First-principles data

SnZn<sub>5</sub>S<sub>6</sub> [C2/m] was studied in r2SCAN+rVV10, where its formation energy equals -0.87 eV per atom.
Within DFT-LDA, Ni<sub>3</sub>Co<sub>3</sub>GeP<sub>2</sub>(20-21) [P-62m] (spin polarization neglected) is found to have a specific surface energy of 2.14 J m-2.
SrB<sub>4</sub>N<sub>5</sub>H [P2<sub>1</sub>/c] was studied in r2SCAN meta-GGA, where its net spin moment equals 0.00 μB per atom.
MoTe2 [P63/mmc] was studied in HSE06+D3, where its formation energy equals -0.31 eV per atom. Measurements on MoTe2 (P21/m) find a formation enthalpy of -84 kJ/mol (powder, 298.15 K, quoted from O'Hare and Hope).
Cd<sub>5</sub>MgCs<sub>4</sub>Te<sub>8</sub>(130) [I222] was studied in r2SCAN+rVV10, where its specific surface energy equals 0.39 J m-2.
Within r2SCAN meta-GGA, AlGa<sub>2</sub>FeMn<sub>2</sub> [Cmmm] is found to have a bulk modulus B<sub>0</sub> of 112 GPa.
Within r2SCAN+rVV10, kesterite SnZnAg<sub>2</sub>S<sub>4</sub>(213) (remark: may be polar) is found to have a specific surface energy of 0.67 J m-2.
ordered LaGa<sub>0.5</sub>Al<sub>1.5</sub> [P-6m2] was studied in r2SCAN meta-GGA, where its bulk modulus B<sub>0</sub> equals 66 GPa.
Within r2SCAN+rVV10, HfLi<sub>6</sub>K<sub>2</sub>Te<sub>6</sub> [R-3] is found to have a formation energy of -1.13 eV per atom.
Within r2SCAN meta-GGA, Sr2CaNiCu2 [Cmcm] is found to have a shear modulus of 18 GPa and a Young's modulus of elasticity of 46 GPa.
Within r2SCAN+rVV10, ReZn<sub>3</sub>Mg<sub>12</sub>Te<sub>16</sub> [I-43m] is found to have a maximum local moment m<sub>max</sub> of 3.13 Bohr magnetons, a saturation magnetisation μ_0M_s of 0.00 T and a min(E<sub>non</sub>-FM) − E<sub>FM</sub> of -1 meV per magnetic atom.
ThYSi<sub>2</sub> [C2/c] was studied in r2SCAN meta-GGA, where its mass density equals 6.75 g/cm^3, its decomposition energy (negative if stable) equals 38 meV/atom, its energy of cohesion equals 5.62 eV per atom and its density of states at the Fermi energy equals 0.63 per eV per atom.
Within r2SCAN meta-GGA, ZnBe<sub>3</sub>Li<sub>4</sub>Sb<sub>4</sub> [I-42m] is found to have a bulk modulus B<sub>0</sub> of 56 GPa.
Within r2SCAN meta-GGA, SnGe<sub>20</sub>Si<sub>11</sub>(101) [I-42m] (remark: may be polar) is found to have a specific surface energy of 1.32 J m-2.
frankdicksonite (BaF<sub>2</sub>) was studied in HSE06 hybrid DFT, where its computed band gap equals 8.83 eV. As measured, it has a band gap of 10.5 eV.
MgSnTe2 [P-3m1] was studied in r2SCAN+rVV10, where its mass density equals 5.61 g/cm^3 and its energy of cohesion equals 3.16 eV per atom.
Within r2SCAN meta-GGA, PbAs<sub>2</sub>O<sub>6</sub>(0001) [P-31m] is found to have a VBM depth below vacuum of 5.63 eV.
Within r2SCAN meta-GGA, the (11-2) surface of Ti2B2O7 [C2/c] is found to have a VBM depth below vacuum of 7.46 eV.
RhNi<sub>2</sub>O<sub>6</sub> [P4<sub>2</sub>/mnm] was studied in r2SCAN meta-GGA, where its formation energy equals -0.85 eV per atom.
Within r2SCAN meta-GGA, V<sub>3</sub>Ga<sub>2</sub>Ca<sub>3</sub>O<sub>12</sub> [Ia-3d] is found to have a shear modulus of 67 GPa and a Young's modulus of elasticity of 174 GPa.
Within HSE06 hybrid DFT, Sn<sub>4</sub>HfMg<sub>3</sub>I<sub>18</sub> [P3] is found to have a computed band gap of 2.27 eV.
PtMnB [Cmcm] was studied in r2SCAN meta-GGA, where its bulk modulus B<sub>0</sub> equals 179 GPa.
Within r2SCAN meta-GGA, Pt<sub>6</sub>KSi<sub>4</sub> [P6/mmm] is found to have a net spin moment of 0.00 μB per atom.
Within derived from HSE06, and from the study of self-trapping (r2SCAN, with the carrier's self-interaction removed), with any spin-orbit correction, BiSbF<sub>7</sub> [P1] is found to have a computed bandgap with any SOC correction, minus the depth of the electron polaron level of 1.01 eV.
Sn<sub>2</sub>RhMg [Cmcm] was studied in r2SCAN meta-GGA, where its average volume per atom equals 20.3 Å^3/atom.
HfAu<sub>2</sub>MgO<sub>4</sub> [P2/c] was studied in r2SCAN meta-GGA, where its net spin moment equals 0.00 μB per atom.
Within r2SCAN meta-GGA, MgHf12N6S12 [C2/m] (no spin) is found to have an average volume per atom of 16.9 Å^3/atom.
Within r2SCAN meta-GGA, Rh<sub>4</sub>BaSi<sub>3</sub> [P4/mmm] is found to have a formation energy of -0.87 eV per atom.
YCsSe<sub>2</sub> [P6<sub>3</sub>/mmc] was studied in the study of doping limits (r2SCAN, against HSE06's band edges), where its p-type Fermi level limit above E<sub>v</sub> equals -0.35 eV and its n-type dopability limit below the conduction-band minimum (CBM) equals -0.82 eV.
Al<sub>14</sub>Ca<sub>12</sub>O<sub>33</sub> [P1] was studied in r2SCAN meta-GGA, where its bulk modulus B<sub>0</sub> equals 101 GPa.
Within r2SCAN+rVV10, BiBa<sub>2</sub>KI<sub>2</sub> [P4/mmm] is found to have a shear modulus of 9 GPa and a Young's modulus of elasticity of 24 GPa.
Within r2SCAN meta-GGA, Al<sub>7</sub>ZnCo<sub>8</sub>(111) [Pm-3m] is found to have a specific surface energy of 2.60 J m-2.